Calculated properties

monoclinic HfTe3 [C2/m, #12] by rev-vdW-DF2 => formation enthalpy -0.6 eV/atom
RbAs [P21/c] by r2SCAN meta-GGA => formation enthalpy -0.6 eV/atom
HF [Cmc21] by r2SCAN meta-GGA => formation enthalpy -1.6 eV/atom
rhombohedral C4Ca3N4Ru [R3m, #160] by r2SCAN+rVV10 => formation enthalpy -0.6 eV/atom
monoclinic C5ErNb4 [C2/m, #12] by r2SCAN meta-GGA => formation enthalpy -0.6 eV/atom
rock-salt GaTe by r2SCAN meta-GGA => formation enthalpy -0.2 eV/atom [measured: GaTe (C2/m): formation enthalpy = -78.8 kJ/mol (298 K, calorimetry)]
trigonal H4Li3Pd [P-3m1, #164] by DFT (PBEsol) => formation enthalpy -0.4 eV/atom
tetragonal Ga4NbNi5 [P4/nmm, #129] by r2SCAN meta-GGA => formation enthalpy -0.3 eV/atom
cubic CdO [Fm-3m, #225] by HSE06 hybrid DFT => formation enthalpy -1.0 eV/atom [measured: formation enthalpy = -61.7 kcal/mol (monteponite, 298 K)]
tetragonal BaBeSb2 [P4/nmm, #129] by r2SCAN+rVV10 => formation enthalpy -0.6 eV/atom
hexagonal C3IrN3Sr3 [P63/m, #176] by r2SCAN meta-GGA => formation enthalpy -0.8 eV/atom
huntite-type Al3B4HoO12 by r2SCAN meta-GGA => formation enthalpy -3.1 eV/atom
tetragonal AsSeSn2 [P4/mmm, #123] by DFT (PBEsol) => formation enthalpy -0.2 eV/atom
monoclinic BaTl4 [C2/m, #12] by r2SCAN meta-GGA => formation enthalpy -0.3 eV/atom
In2Te [P-3m1] by r2SCAN+rVV10 => formation enthalpy -0.2 eV/atom [measured: In2Te (phase not stated): formation enthalpy = -19 kcal/mol (298 K)]
triclinic CaF6Te [P1, #1] by r2SCAN meta-GGA => formation enthalpy -3.0 eV/atom
tetragonal NbO7Ti2W3 [P4mm, #99] by r2SCAN meta-GGA => formation enthalpy -2.0 eV/atom
trigonal Li3Pd2Pt [P-3m1, #164] by r2SCAN meta-GGA => formation enthalpy -0.4 eV/atom
K2SrTa2O7 [I4/mmm] by HSE06 hybrid DFT => formation enthalpy -2.8 eV/atom
layered perovskite Sr2MoO4 [I4/mmm] by r2SCAN+rVV10 => formation enthalpy -2.8 eV/atom
orthorhombic Li2S [Pnma, #62] by r2SCAN meta-GGA => formation enthalpy -1.4 eV/atom [measured: Li2S (Fm-3m): formation enthalpy = -441.4 kJ/mol (298 K)]
trigonal HMoO5TlZn [P31, #144] by r2SCAN+rVV10 => formation enthalpy -1.7 eV/atom
tetragonal BaKNbO4 [P4/nmm, #129] by r2SCAN meta-GGA => formation enthalpy -2.9 eV/atom
LuMnC2 [P63/mmc], no spin by r2SCAN meta-GGA => formation enthalpy -0.2 eV/atom
orthorhombic Lu2O12W3 by r2SCAN meta-GGA => formation enthalpy -2.8 eV/atom
trigonal HfS5SeSn2 [P3m1, #156] by r2SCAN+rVV10 => formation enthalpy -0.9 eV/atom
monoclinic BBeLiN2 [Cm, #8] by r2SCAN meta-GGA => formation enthalpy -1.1 eV/atom
trigonal LuO8S2Tl [P-3, #147] by r2SCAN+rVV10 => formation enthalpy -2.1 eV/atom
orthorhombic Ba3Hg10In [Immm, #71] by r2SCAN+rVV10 => formation enthalpy -0.5 eV/atom
half-Heusler AuMgSn by r2SCAN meta-GGA => formation enthalpy -0.5 eV/atom
HfTi2Se6 [R-3] by r2SCAN+D4 => formation enthalpy -1.4 eV/atom
orthorhombic AcCsO6Zr2 [Pmma, #51] by r2SCAN meta-GGA => formation enthalpy -3.5 eV/atom